{"formula": "MoTe₄Br", "case": "freestanding sheet, +2% in-plane uniaxial strain perpendicular to the shortest lattice vector", "xc": "r²SCAN", "remark": "without LO-TO splitting", "ω_max(Γ) [cm-1]": 279}
{"formula": "Hg₂SrNa", "sg": "#225", "xc": "PBEsol", "remark": "without LO-TO splitting", "ω_max(Γ) [cm-1]": 147}
{"formula": "MoSe₂", "case": "freestanding sheet", "xc": "MS2", "remark": "without LO-TO splitting", "ω_max(Γ) [cm-1]": 361}
{"formula": "SnHfSi₂O₈", "sg": "#119", "case": "shear strain of +3% between the [100] and [001] directions", "xc": "PBE", "remark": "without LO-TO splitting", "ω_max(Γ) [cm-1]": 975}
{"formula": "TiSi", "sg": "Cmmm", "case": "+1.5% biaxial strain in the (001) plane", "xc": "PBEsol", "remark": "without LO-TO splitting", "ω_max(Γ) [cm-1]": 361}
{"formula": "ordered W₀.₇₅Mo₀.₂₅Se₃", "sg": "#123", "xc": "PBE", "remark": "without LO-TO splitting", "ω_max(Γ) [cm-1]": 275}
{"formula": "GaAl₅P₆", "sg": "#157", "case": "+1.6% biaxial strain in (0001), no Poisson relaxation", "xc": "PBE", "remark": "without LO-TO splitting", "ω_max(Γ) [cm-1]": 408}
{"formula": "Ti₂BiNaO₆", "sg": "#12", "xc": "PBE", "remark": "without LO-TO splitting", "ω_max(Γ) [cm-1]": 829}
{"formula": "AlGaO₃", "sg": "#155", "xc": "PBE", "remark": "without LO-TO splitting", "ω_max(Γ) [cm-1]": 680}
{"formula": "ordered Sn₀.₂₅Si₀.₇₅", "sg": "#156", "case": "+0.8% uniaxial deformation along [112̄0]", "xc": "PET-OMAD-S (machine-learned potential)", "remark": "without LO-TO splitting", "ω_max(Γ) [cm-1]": 442}
{"formula": "wurtzite HgTe", "case": "lattice parameters set to CdTe values", "xc": "PBE", "remark": "without LO-TO splitting", "ω_max(Γ) [cm-1]": 129, "measured": "HgTe (zinc blende, F-43m): highest zone-centre phonon 116 cm⁻¹ (film, 1.5 K, resonant Raman scattering)"}
{"formula": "Sc₂CuNaTe₄", "sg": "#123", "xc": "r²SCAN", "remark": "without LO-TO splitting", "ω_max(Γ) [cm-1]": 250}
{"formula": "WTi", "sg": "#65", "case": "+1% isotropic strain within the (010) plane", "xc": "PBE", "remark": "without LO-TO splitting", "ω_max(Γ) [cm-1]": 224}
{"formula": "SnZnN₂", "sg": "#156", "xc": "PET-OMAD-S+D3(BJ) (machine-learned potential)", "remark": "without LO-TO splitting", "ω_max(Γ) [cm-1]": 633}
{"formula": "TaP", "sg": "P-6m2", "case": "+2.4% biaxial strain in the (0001) plane", "xc": "r²SCAN", "remark": "without LO-TO splitting", "ω_max(Γ) [cm-1]": 358, "measured": "unstrained TaP (I41md): highest zone-centre phonon 411 cm⁻¹ (single crystal, Raman at room temperature)"}
{"formula": "MoTi₃CN₃", "sg": "#38", "xc": "GFN1-xTB (tight binding)", "remark": "without LO-TO splitting", "ω_max(Γ) [cm-1]": 552}